Calculated properties

When Au substituting for Rh in Rh3Co (P63/mmc) (1 in 18) is calculated with HSE (remark: doubtful: it includes the strain energy of another functional's geometry), the substitutional energy is -0.45 eV.
When Re replacing Mo in TiTaWMo (F4̄3m) (1-in-8 replacement) is calculated with r²SCAN, the electronic density of states near the Fermi level (within about 0.4 eV) is 1.106 states/eV per atom.
When C substituting for Sn (site 2 of 3) in Sn3Ge12Si (P3m1) (1 in 9) is calculated with r²SCAN, the cell parameter a is 4.068 Å, the unit cell dimension c is 26.75 Å, the mean dopant–neighbour distance over the 4 closest atoms is 2.085 Å and the atomic volume change ΔΩ/Ω0 is -3.526 %.
We ran HSE on CdCr₂SnO₆ (R3) and found that its calculated largest energy gap near the Fermi level is 3.514 eV, its calculated HOMO-LUMO gap is 3.514 eV and its maximum site-projected spin moment is 2.890 μB.
We ran PET-OMat-S (machine-learned potential) on Co replacing Fe (next to 4 Fe, 3 Ni and 5 Pt) in Fe₅Pt₄Ni₄ (P1̄) (1-in-10 replacement) and found that its substitutional energy is 0.02 eV.
When Be₄FeSi (F4̄3m) is calculated with DFT-LDA, the bulk modulus is 194 GPa.
We ran BLYP on a neutral native vanadium interstitial in Hf₃Zr₃VBi₂ (P31m) (27-atom simulation cell, with respect to the elemental phases) (remark: doubtful: it includes the strain energy of another functional's geometry) and found that its E_f is 2.90 eV.
We ran DFT-LDA on S replacing N (site 2 of 2) in orthorhombic BeSiN₂ (1-in-32 replacement) (remark: doubtful: it includes the strain energy of another functional's geometry) and found that its substitutional energy is 5.62 eV.
We ran r²SCAN+SOC on Au replacing Mo in γ-MoC (1-in-18 replacement) and found that its electronic density of states near the Fermi level (within about 0.4 eV) is 0.271 states/eV per atom.
We ran TM on a neutral Ga-site vacancy (site 3 of 3) in Mg₆InGa₅ (C2/m) (24-site supercell) and found that its electronic density of states near the Fermi level (within about 0.4 eV) is 0.389 states/eV per atom.
We ran MS0 on FrRbO4 (C2/m) (remark: doubtful: it includes the strain energy of another functional's geometry) and found that its ΔEf is -0.81 eV/atom.
We ran HSE on a neutral Ru vacancy in YbRu2Si2 (I4/mmm) (25-atom cell) (remark: doubtful) and found that its electronic density of states near the Fermi level (within about 0.4 eV) is 0.420 states/eV per atom.
We ran HSE on the (112̄0) face of ScS (P6₃/mmc) (film thickness 3.6 Å) and found that its calculated Eg is 0.00 eV. As measured, bulk ScS (Fm-3m) has a band gap of 0 eV (metallic, no gap).
We ran MACE-MPA-0 (machine-learned potential) on the (010) surface of VO2 (P-1) (15.0 Å film) and found that its γ_surf is 0.55 J/m².
When a (110)-oriented film of Ni₂CuSb (ca. 10 Å thick, outermost copper exchanged for gold) is calculated with HSE, the calculated Eg is 0.00 eV.
When Ti₄Ru₅Ge (P4/mmm) is calculated with rev-vdW-DF2 (remark: doubtful), the electronic density of states near the Fermi level (within about 0.2 eV) is 0.243 states/eV per atom.
When a neutral Sc-on-Y antisite (site 2 of 2) in Y3Sc2InN6 (P2/m) (24-atom cell, from the pure elements) is calculated with MS2 (remark: doubtful: it includes the strain energy of another functional's geometry), the E_f is -0.48 eV.
When Sb at a substitutional site (site 1 of 2) in 4H-Ag (P6₃/mmc) (1-in-36 replacement) is calculated with AM05, the electronic density of states near the Fermi level (within about 0.4 eV) is 0.289 states/eV per atom.
We ran optB88-vdW on a freestanding sheet of h-W₂N₃ (1-layer slab) and found that its electronic density of states near the Fermi level (within about 0.2 eV) is 0.404 states/eV per atom.
When Sc₃GaAl₂P₆ (C222) is calculated with GGA-PBEsol, the volume per atom is 19.7 Å³/atom.
When the (100) face of ordered ZnS₀.₆Se₀.₄ (Imm2) (film thickness 5.8 Å) is calculated with r²SCAN, the average nearest-neighbor distance is 2.306 Å, the z_max − z_min of the slab's atomic positions is 4.271 Å and the minimum interatomic distance is 2.253 Å.
We ran GGA-PBEsol on TiCrCo₁₀ (P1) (remark: doubtful) and found that its ΔEf is -0.02 eV/atom.
When As replacing S (site 3 of 4) in ordered TiSnS₂.₅Se₁.₅ (Cm) (1-in-10 replacement) is calculated with r²SCAN, the substitutional energy is 1.82 eV.
We ran r²SCAN on Se substituting for O in delafossite CuInO2 (R-3m) (1 in 14) and found that its cell parameter a is 3.352 Å, its unit cell dimension c is 17.68 Å, its mean separation between the doped site and its nearest neighbour (NN) is 2.105 Å and its atomic volume change ΔΩ/Ω0 is 4.901 %.
We ran WC on CaNiF₆ (R3̄) and found that its calculated largest energy gap near the Fermi level is 1.593 eV and its calculated HOMO-LUMO gap is 1.593 eV.
We ran vdW-DF-C09 on a neutral Ca-site vacancy (next to 5 Ag, 6 Ca and 3 Rh) in Ca₄RhAg₃ (R3̄m) (32-site supercell) and found that its electronic density of states near the Fermi level (within about 0.4 eV) is 0.454 states/eV per atom.
We ran r²SCAN on a sheet of Mo2Se3Te (remark: doubtful) and found that its ionization potential is 5.64 eV.
We ran HSE on a neutral Au-site vacancy in NiAuIn₄ (P4/mmm) (24-site supercell) and found that its electronic density of states near the Fermi level (within about 0.4 eV) is 0.358 states/eV per atom.
We ran HSE on the (001) face of FePt₃Ga (C2/c) (film thickness 4.4 Å) and found that its WF is 5.07 eV.
We ran PBEsol0 on Mg₂AsN₃ (Cmc2₁) and found that its calculated largest energy gap near the Fermi level is 4.948 eV and its calculated HOMO-LUMO gap is 4.948 eV.
When Pb substituting for Ga in PuGa3 (P63/mmc) (1 in 18) is calculated with GGA-PBEsol (remark: not the ground state; doubtful: the result may have an error that comes from the set-up or the analysis), the maximum site-projected spin moment is 4.832 μB.
When a neutral Pt-site vacancy (site 4 of 4) in Ta₂Pt₉Ni (P4/mmm) (24-site supercell) is calculated with r²SCAN, the electronic density of states near the Fermi level (within about 0.4 eV) is 0.446 states/eV per atom, the spin polarization around the Fermi energy is -31.04 %, the net μ_spin per cell is 3.117 μB and the maximum site-projected spin moment is 1.208 μB.